First-principles data

Task: estimate the DFT (r2SCAN) result for LiCuGa2S4 (lithium copper gallium sulfide) in #82.
Answer: ρ 3.67 g/cm³, energy above the convex hull of competing phases 4 meV atom⁻¹ and cohesion energy 3.82 eV/atom

Q: What does r²SCAN+rVV10 give for In2BiTe (indium bismuth telluride) in #166?
A: The net magnetic moment μ is 0.00 Bohr magnetons per atom.

Q: What does DFT (r2SCAN) give for AgAuS2 in C2/m?
A: The enthalpy of formation is -0.12 eV/atom.

Task: estimate the r²SCAN+U result for RaCr2O6 (radium chromium oxide) in #12.
Answer: modulus of rigidity (G) 28 GPa and modulus of elasticity 69 GPa

Task: estimate the DFT (r2SCAN) result for ZrZn2Ge2 in P-3m1.
Answer: ⟨ε2^inter⟩ (λ = 800–2500 nm) 24.0, average 700–1350 nm optical absorption per particle volume for a small spherical nanoparticle in water 4.2 μm² per μm³ and average 400–700 nm optical absorption per particle volume for a small spherical nanoparticle in water 10.3 μm² per μm³

Q: What does r²SCAN+rVV10 give for Ba(SH)I in #186?
A: The bulk modulus K is 20 GPa.

Task: estimate the DFT (LDA) result for Li2BaSnTe4 (lithium barium tin telluride) in #121.
Answer: calculated Eg^dir 0.29 eV

Task: estimate the r²SCAN+rVV10 result for zinc-blende BeSe in F-43m.
Answer: modulus of rigidity (G) 57 GPa and modulus of elasticity 139 GPa

Task: estimate the DD-r²SCANH with spin-orbit coupling result for K3Sr2SbO6 in #12.
Answer: calculated bandgap energy 5.66 eV

Q: What does DFT (r2SCAN) give for intermetallic Fe2Ir (102) in #139?
A: The surface energy is 2.62 J/m2.

Q: What does r²SCAN+rVV10, with independent particles give for ZnSiSb2 in I-42d (gap: own, wavelength: 193, period: 100, width: 30, height: 150)?
A: The 193 nm refractive index (RI) of the film is 1.00 and the thin-film extinction coefficient (k) at λ = 193 nm is 2.39.

Q: What does rev-vdW-DF2 give for YBiO3 (yttrium bismuth oxide) in #161?
A: The V/N is 15.6 Å^3/atom.

When Bi3Se4 (R-3m) is measured, the formation enthalpy is -204.5 kJ/mol (powder, 298 K, EMF of concentration cells).
Q: What does r²SCAN+rVV10 give for Bi3Se4 in R-3m?
A: The enthalpy of formation is -0.34 eV/atom.

Q: What does DFT (r2SCAN) give for Sc2RuRh in Fm-3m?
A: The net magnetic moment μ is 0.00 Bohr magnetons per atom.

Q: What does r²SCAN+rVV10 give for intermetallic Sc3Zn2Al (010) in #65?
A: The work function is 3.80 eV.

Task: estimate the r²SCAN, from the Fermi surface result for CaAu4Ge2 (calcium gold germanide) in #65.
Answer: mean plasma energy ħω_p 6.06 eV

Q: What does r²SCAN+rVV10, at 300 K with vibrations give for PbSnSe2 (lead tin selenide) in #166?
A: The V(300 K) from r2SCAN with phonon contributions is 28.58 Å^3/atom.

Task: estimate the DFT (r2SCAN) result for the (001) facet of Y3Te2 (yttrium telluride) in #62.
Answer: work function 3.09 eV

Experimentally, Dy2MgTiO6 (P21/c) has a static permittivity of 23 (ceramic, at 10 GHz).
Task: estimate the r²SCAN+rVV10 result for Dy2MgTiO6 (dysprosium magnesium titanium oxide) in #14.
Answer: ε(0) 22.4

Task: estimate the DFT (r2SCAN) result for TmTa2B6 in P6/mmm.
Answer: ρ 11.35 g/cm³, energy above the convex hull of competing phases 41 meV atom⁻¹ and density of states at the Fermi energy 0.20 per eV per atom

Q: What does strained cells' stresses (r²SCAN) give for CaIn2N2 (calcium indium nitride) in #166?
A: The longitudinal elastic modulus (AMSET input) is 196 GPa.

Experimentally, Na4SnO4 (P-1) has a volume of 15.05 Å³/atom (293 K, diffraction).
Q: What does r²SCANh give for sodium orthostannate in #2?
A: The V/N is 14.7 Å^3/atom.

Task: estimate the DFT (r2SCAN) result for BaY2Si2O7F2 in #2.
Answer: enthalpy of formation -3.66 eV/atom

In experiments on LaPO4 (P21/c), the shear modulus is 51 GPa (polycrystal) and the Young's modulus is 151 GPa (polycrystal).
Task: estimate the DFT (r2SCAN) result for LaPO4 in P21/c.
Answer: modulus of rigidity (G) 54 GPa and modulus of elasticity 139 GPa

Task: estimate the DFT (r2SCAN) result for CaLaC in C2/m.
Answer: V/N 31.4 Å^3/atom

Task: estimate the DFT (r2SCAN) result for intermetallic Zr3Os (110) in #121.
Answer: surface energy 1.73 J/m2

Task: estimate the Meep, on r²SCAN result for intermetallic Zr3Bi in #82.
Answer: ER of the wire-grid polarizer (WGP) at 365 nm 26.9 dB and WGP transmittance at 365 nm 65 %

Q: What does HSEsol give for Na2HgGeTe4 in #121?
A: The calculated bandgap energy is 0.45 eV.

Q: What does DFT (r2SCAN) give for intermetallic VNi5Cu2 in #139?
A: The hyperbolic window width ΔE is 0.00 eV, the C* is 3, the L* is 86.7, the color coordinate a* is -1, the color coordinate b* is 2 and the minimum ħω_p over polarizations is 2.90 eV.

Q: What does Boltzmann equation in the hybrid HSE06 give for chalcopyrite MgSnAs2 in #122 (temperature: 300)?
A: The average κL at 300 K (HSE06, BTE) is 13.95 W/m·K, the lowest directional lattice thermal conductivity at 300 K from the Boltzmann transport equation with HSE06 is 13.66 W/m·K, the highest-to-lowest directional ratio of lattice thermal conductivity κl at 300 K obtained by solving the BTE with HSE06 is 1.06, the avg. phonon linewidth/frequency (300 K, BTE, HSE06) is 0.70 % and the wave-like tunneling fraction of κL at 300 K from the Boltzmann transport equation with HSE06 is 0.84 %.

Q: What does anisotropic Eliashberg theory in r²SCAN give for Sc6Bi5Te in C2/m?
A: The anisotropic Eliashberg Tc (r2SCAN) is 0.0 K.

Task: estimate the DFT (r2SCAN) result for Ba4Nb2WO12 (barium niobium tungsten oxide) in #166.
Answer: bulk modulus K 114 GPa